Computed values

| compound | symmetry | case | functional | remark | atomic volume [Å³ per atom] | expt. |
|---|---|---|---|---|---|---|
| tetragonal BaMn2Sn2 | I4/mmm, tetragonal | - | HISS | - | 27.7 | - |
| monoclinic TaW2Mo | Pm, monoclinic | - | DFT (PBEsol) | - | 16.0 | - |
| C2ClNO | P-1 | - | rVV10 | - | 16.9 | - |
| Ba3Y | Fm-3m | - | HSE06 hybrid DFT | - | 53.8 | - |
| trigonal ordered CGe0.5Si2.5 | P3m1, trigonal | - | PET-OMat-S (machine-learned potential) | - | 14.9 | - |
| trigonal In2GaP3 | P3m1, trigonal | (0001) plane strained biaxially by -0.75% | DFT (PBEsol) | - | 23.4 | - |
| NbAu5 | P2/m | - | DFT (PBEsol) | - | 17.1 | - |
| tetragonal MoRu2Cu | I4/mmm, tetragonal | - | DFT-LDA | - | 13.2 | - |
| γ′-GaSe | R-3m | at 1 GPa | PET-OMAD-S+D3(BJ) (machine-learned potential) | - | 22.4 | GaSe (P63/mmc) at ambient pressure: volume 24.24 Å³/atom (diffraction) |
| tetragonal LiBGeO4 | I-4, tetragonal | - | optPBE-vdW | - | 10.3 | volume 9.99 Å³/atom (diffraction) |
| Mg2Er | Fd-3m | - | rev-vdW-DF2+U | doubtful | 25.1 | Mg2Er (P63/mmc): volume 25.20 Å³/atom (diffraction) |
| rhombohedral Fe2NiTe3 | R-3c, rhombohedral | - | DFT (PBEsol) | - | 16.9 | - |
| monoclinic Hf2AlGe2 | C2/m, monoclinic | - | r2SCAN meta-GGA | - | 17.7 | - |
| hexagonal KCuSe | P-6m2, hexagonal | - | vdW-DF | - | 26.8 | KCuSe (P63/mmc): volume 24.06 Å³/atom (diffraction) |
| trigonal AuGeBi | P3m1, trigonal | - | PET-OMat-S (machine-learned potential) | doubtful: it relaxed to a cell whose proportions differ from the given one's by over 8% | 24.4 | - |
| trigonal In2Ga6Se7S | P3m1, trigonal | - | rVV10 | - | 26.5 | - |
| cubic Mg2ScNbO6 | Fm-3m, cubic | - | DFT (PBEsol) | - | 12.4 | - |
| tetragonal CsSrP | P4/nmm, tetragonal | - | SCAN+rVV10 | - | 38.4 | - |
| Cr2FeAl | Pmmm | +2.4% biaxial strain in the (001) plane | PET-OMat-S (machine-learned potential) | - | 12.5 | - |
| MoWO6 | P4/n | - | r²SCAN+rVV10 | - | 13.3 | - |
| hexagonal Sc2SeP | P6_3/mmc, hexagonal | - | DFT (PBEsol) | - | 19.0 | - |
| geikielite (MgTiO3) | R-3 | -2.4% uniaxial strain along [1-100] | r2SCAN meta-GGA | - | 10.1 | unstrained MgTiO3 (R-3): volume 10.25 Å³/atom (diffraction) |
| Al2PSb | R3m | +0.75% uniaxial strain along [0001] | r2SCAN meta-GGA | - | 24.9 | - |
| iridium | - | (111) plane strained biaxially by +1.6% | GFN1-xTB (tight binding) | - | 15.6 | unstrained Ir (Fm-3m): volume 14.15 Å³/atom (diffraction) |